Compound  Space group  Theory  ΔEf [eV per atom]  measured
Cu1 Li1 Mg2 Na2 Te4  C2/m, #12  r2SCAN+rVV10  -0.9  -
NaBiTiO4  Pca21  r2SCAN+rVV10  -2.4  -
As1 Mg3 N1  Imma, #74  DFT-r2SCAN  -0.9  -
BiIn2O3F3  P21/c  r2SCAN+rVV10  -2.2  -
FeGaO3  P21/m  r2SCAN+U  -1.9  -
Ba1 Ge1 Zn1  P-6m2, #187  DFT-r2SCAN  -0.6  -
WZ InAs  -  DFT-r2SCAN  -0.4  InAs (F-43m): formation enthalpy = -0.31 eV/atom (298 K, thermochemical tables)
Mg3 O16 Pt4 Zn5  Cmm2, #35  DFT-r2SCAN  -1.5  -